According to PET-OMat-S (machine-learned potential), MgPb2S2SnTe2 (P2/m, #10) has a volume of 29 Å^3/atom.

According to PET-OMAD-S (machine-learned potential), Cu3HgPd2 (P4/mmm, #123) has a volume of 14 Å^3/atom.

At the PET-OMAD-S (machine-learned potential) level, As3Ga5PSb (Imm2, #44) shows a volume of 23 Å^3/atom.

At the r2SCAN meta-GGA level, Cd6NSi2 (Fm-3m, #225) shows a volume of 19 Å^3/atom.

At the GFN1-xTB (tight binding) level, Ga4AlP3As2 (R3m) shows a volume of 23 Å^3/atom.

At the r2SCAN meta-GGA level, K2PtS2 (Immm, #71) shows a volume of 24 Å^3/atom. In the lab, it shows a volume of 23.82 Å³/atom (diffraction).

At the r²SCAN+rVV10 level, Cu2Nb3 (I4/mmm, #139) (under 4 GPa) shows a volume of 15 Å^3/atom.

At the WC level, Ba2ScAgO4 (P4/mmm) shows a volume of 18 Å^3/atom.

At the r²SCAN+SOC level, BaSr3Co2Pd2N2 (Fmmm) (+1% biaxial strain in the (010) plane) shows a volume of 21 Å^3/atom.

According to DFT-LDA, CHfNNb (P4/mmm, #123) has a volume of 11 Å^3/atom.

At the PET-OMAD-S (machine-learned potential) level, GaLaSe2 (P21, #4) (under 4 GPa) shows a volume of 23 Å^3/atom.

According to DFT (PBEsol), BrF2Rb (P63/mmc, #194) has a volume of 27 Å^3/atom.

According to HSE06 hybrid DFT, In2Ga3Sb2As3 (Imm2) has a volume of 27 Å^3/atom.

According to DFT (PBEsol), GaIn2La3 (P-3m1, #164) has a volume of 28 Å^3/atom.

According to optB88-vdW, La2Rh (R-3m) has a volume of 32 Å^3/atom.

At the DFT (PBEsol) level, IrGeTe4 (P-1) shows a volume of 25 Å^3/atom.